In the lab, FeAl (Pm-3m) at ambient pressure shows a volume of 12.32 Å³/atom (diffraction).
Q: What does PBE+D2 give for CsCl-type iron monoaluminide (under 2.5 GPa pressure)?
A: The average volume per atom is 11.4 Å^3/atom.